Computed values

1. rock-salt HfN: GGA-PBEsol bulk modulus 292 GPa [measured: bulk modulus = 306 GPa (rock salt)]
2. Si₃N₄ in #227, on the lattice of Ge3N4: GGA-PBE bulk modulus 107 GPa [measured: unstrained Si3N4 (phase not stated): bulk modulus = 235 GPa (ceramic)]
3. Si in #12: GGA-PBE bulk modulus 81 GPa [measured: Si (Fd-3m): bulk modulus = 99.2 GPa]
4. PbGe in #216, at 4 GPa: PW91 bulk modulus 54 GPa
5. CdLaLi₂ in #225: RPBE+D3 bulk modulus 29 GPa
6. Mg₄SrBaSb₄ in #164: PET-MAD-S 1.6 (machine-learned potential) bulk modulus 37 GPa
7. Ga6P4SbAs in Pm: GFN1-xTB (tight binding) bulk modulus 65 GPa
8. Li₈GeO₆ in #148: SevenNet-0+D3(BJ) (machine-learned potential) bulk modulus 111 GPa
9. paraelectric hexagonal GaYO₃: MACE-MPA-0 (machine-learned potential) bulk modulus 160 GPa
10. GaInS₂ in #160: PBE+D3 bulk modulus 31 GPa
11. CdZnTe2 in P3m1: GGA-PBEsol bulk modulus 45 GPa
12. NbTa in #65: PET-OMat-S (machine-learned potential) bulk modulus 176 GPa
13. Sc3AlN4 in Cmmm: PET-OMat-S (machine-learned potential) bulk modulus 206 GPa
14. Cd₂SeTe in #160: PET-OMat-S (machine-learned potential) bulk modulus 39 GPa
15. Ni₃Co₃Cu₂ in #99: SevenNet-l3i5 (machine-learned potential) bulk modulus 212 GPa
16. WC-type NbN in #187: PBE+D3(BJ)-ATM bulk modulus 329 GPa [measured: NbN (hexagonal epsilon-NbN, P63/mmc): bulk modulus = 373.3 GPa (ceramic, 300 K, ultrasonic interferometry)]
17. NbLi₃S₄ in #215: PET-OMat-S (machine-learned potential) bulk modulus 11 GPa
18. NbHfO₄ in #18: PET-OMat-S (machine-learned potential) bulk modulus 201 GPa
19. Ni₂TiSrAs₂ in #160: PET-OMat-S (machine-learned potential) bulk modulus 82 GPa
20. Pb₂GeSiO₈ in #6: MACE-MPA-0 (machine-learned potential) bulk modulus 154 GPa
21. Ni: GGA-PBEsol bulk modulus 230 GPa [measured: bulk modulus = 186 GPa (300 K)]
22. WSrO₄ in #141: PET-MAD-S 1.6 (machine-learned potential) bulk modulus 68 GPa [measured: WSrO4 (I41/a): bulk modulus = 64 GPa]
23. In₃ScO₆ in #164: MACE-MPA-0 (machine-learned potential) bulk modulus 147 GPa
24. RhCo2 in C2/m: PET-OMat-S (machine-learned potential) bulk modulus 108 GPa
25. TaZr₃S₈ in #10: GFN1-xTB (tight binding) (remark: doubtful: it relaxed to a cell whose proportions differ from the given one's by over 8%) bulk modulus 45 GPa
26. NiPt₃MnFe₃ in #10: MACE-MPA-0 (machine-learned potential) bulk modulus 201 GPa
27. Au: EAM (force field) bulk modulus 167 GPa [measured: bulk modulus = 171.7 GPa (cubic, 298 K, adiabatic)]
28. Ga3P2As in Imm2: GGA-PBEsol bulk modulus 80 GPa
29. ZnMg₅SSe₅ in #6: PET-OMat-S (machine-learned potential) bulk modulus 47 GPa
30. Ga₇P₆As in #8: GFN1-xTB (tight binding) bulk modulus 67 GPa
31. Cu₃Mg₂O₅ in #44: SevenNet-0 (machine-learned potential) bulk modulus 76 GPa
32. HgCdSSe in #156: Stillinger-Weber (force field) bulk modulus 59 GPa